DFT results

[PBEsol] C3Ta2Zr (No. 139), (001) face, 20.3 Å film: mean distance to the closest neighbouring atom = 2.201 Å, film thickness t from the outermost nuclear positions = 18.16 Å, shortest interatomic distance = 2.088 Å
[PBEsol] HgCdSTe (P3m1), (11-20) surface, 4.4 Å film: ionisation energy = 5.6 eV
[PBE] AlAsInSb (No. 160), (11-20) face, 8.7 Å film: mean distance to the closest neighbouring atom = 2.599 Å, film thickness t from the outermost nuclear positions = 7.770 Å, shortest interatomic distance = 2.487 Å
[PBEsol] antifluorite Li2S, (111) face, 13.1 Å film: mean distance to the closest neighbouring atom = 2.445 Å
[PBEsol] CuPt-ordered InGaAs2 (R3m), P substituting for As (next to 1 Ga and 3 In), 1 in 14: substitution energy E_sub = -0.1 eV
[PBE+D3] dhcp Al (P63/mmc), (0001) surface, 6.9 Å film: E_vac − EF = 3.9 eV [expt.: Al (fcc, Fm-3m): work function = 4.08 eV]
[PBE] Ge3Pt4Si (No. 6), neutral Pt vacancy (V_Pt) (site 3 of 4), 32-atom cell: near-Fermi-level density of states (DOS, window half-width ≈ 0.4 eV) = 0.279 states/eV per atom
[PBEsol] Ba2Mn2OSe2F2 (I4/mmm), (100) surface, 4.2 Å film: E_surf = 0.6 J/m^2
[PBE0] Ba2O8P2Sr (No. 166), neutral Ba vacancy (V_Ba), 26-atom cell: calculated largest energy gap near the Fermi level = 5.673 eV, total spin moment ms of the cell = 2 Bohr magnetons, largest atomic spin magnetic moment = 0.311 Bohr magnetons
[r²SCAN+D3(BJ)] MoSe4Ti (No. 187), Ta-on-Mo substitution (Ta_Mo), 1 in 4: unit-cell parameter a = 3.413 Å, cell length c = 12.76 Å, avg. dopant–NN distance (6 neighbors) = 2.574 Å, ΔV_atom/V_atom = 1.016 %
[HSE06@PBE] BrCa2Sb (No. 187), (11-20) face, 5.3 Å film: ionisation energy = 4.6 eV
[HSE06] RuSeTe (No. 31): calculated Eg^dir = 1.623 eV
[optB86b-vdW] Al3BGa5N12Sc3 (No. 157) (remark: doubtful: it includes the strain energy of another functional's geometry): ΔH_mix relative to ScGa2AlN4 (P3m1) and ScB2AlN4 (P3m1) = -4.471 meV atom⁻¹
[optB86b-vdW] 2H β-GaSe, sheet, 3 layers: ionisation energy = 5.5 eV [expt.: GaSe (P-6m2): ionisation energy = 5.4 eV (ultraviolet photoemission in ultrahigh vacuum)]
[r²SCAN] FeTaO4 (P21/c), (001) surface, 10.2 Å film (remark: not the ground state): E_surf = 1.3 J/m^2
[r²SCAN] HfSi2Zr (No. 26), (010) face, 5.2 Å film: E_vac − EF = 4.0 eV